First-principles data

Mo1 N2 Ta1 (P63/mmc) was studied in PBEsol, where its ΔHf equals -0.95 eV atom⁻¹.
Experimentally, CdTe (F-43m) has a volume of 34.01 Å³/atom (diffraction). zinc-blende CdTe (F-43m) was studied in revPBE+D3(BJ), where its atomic volume equals 34.6 Å³/atom.
C1 Li1 N1 O1 (R3m) was studied in PBEsol (remark: doubtful), where its mh* (harmonic average over directions) equals 2.038 m0.
Ag1 Mo3 (Pm-3n) was studied in LDA, where its atomic volume equals 15.1 Å³/atom.
Be1 Hg1 S2 (P-4m2) was studied in PBE, where its theoretical energy band gap equals 1.20 eV.
Al3 Pt2 (P-3m1) (-3% biaxial strain in the (0001) plane) was studied in PBEsol, where its electronic DOS in a window of about ±0.2 eV centered on the Fermi energy equals 0.166 states/eV per atom, its Drude plasma energy ħω_p averaged over directions equals 5.471 eV, its ħω_p,ab equals 5.925 eV, its ρ0λ averaged over transport directions equals 17.28 10⁻¹⁶ Ω m², its resistivity–mean free path product in the basal plane equals 14.72 10⁻¹⁶ Ω m² and its ρλ along the c-axis equals 26.55 10⁻¹⁶ Ω m².
Experimentally, unstrained ZnS (F-43m) has a = 5.41 Å (quoted from Landolt-Börnstein). Experimentally, unstrained ZnS (cubic, F-43m) has a density of 4.088 g/cm³ (single crystal, 298 K). Within PBEsol, sphalerite (zinc sulfide) (-1% uniaxial strain along [111]) is found to have a unit cell dimension a of 5.350 Å, a mass density of 4.227 g/cc, a mean nearest-neighbour distance of 2.312 Å, a d_min(Zn–first shell) of 2.312 Å, a longest center-to-vertex distance in the Zn coordination polyhedron of 2.318 Å and a mean strain normal to the load axis of 0.248 %.
Within PBEsol, O1 Se3 Sr4 (Pm-3m) (remark: doubtful: the cell and its end members may not have kept one structure) is found to have an enthalpy of mixing ΔH_mix from the Fm-3m end members SrO and SrSe of 223.2 meV atom⁻¹.
Within PBEsol, rock-salt barium telluride (Fm-3m) (-2% biaxial strain in the (110) plane) is found to have a mh* (harmonic average over directions) of 0.353 m0, a GH of 18.54 GPa, a Hill-averaged Young's modulus of 47.42 GPa, an E(ε) − E(0) of 6.820 meV atom⁻¹ and an average in-plane stress (tensile positive) of -1.298 GPa.
Experiment gives unstrained BAs (F-43m) a volume of 13.63 Å³/atom (diffraction). c-boron arsenide (+1.5% biaxial strain in the (001) plane) was studied in PBEsol, where its atomic volume equals 13.9 Å³/atom.
In the lab, LiBr (Fm-3m) shows a shear modulus of 15.06 GPa (rock salt, 295 K, Hill average of single-crystal elastic constants, ultrasonic pulse), a Young's modulus of 37.67 GPa (NaCl structure, polycrystal, 298 K, Voigt-Reuss-Hill average of single-crystal constants, from single-crystal elastic constants), a C11 of 39.4 GPa (single crystal, 298 K), a C12 of 18.8 GPa (single crystal, 298 K) and a C44 of 19.1 GPa (rock salt, single crystal). B1 lithium bromide was studied in PBE, where its GH equals 16.13 GPa, its Hill-averaged Young's modulus equals 40.03 GPa, its elastic stiffness c11 equals 42.25 GPa, its elastic stiffness c12 equals 17.47 GPa, its elastic stiffness c44 equals 19.24 GPa and its highest Gamma-point phonon wavenumber of the calculated cell equals 169.2 cm-1.
Within PET-OMAD-S (machine-learned potential), Al1 N2 Sc1 (R-3m) is found to have an incompressibility of 226 GPa.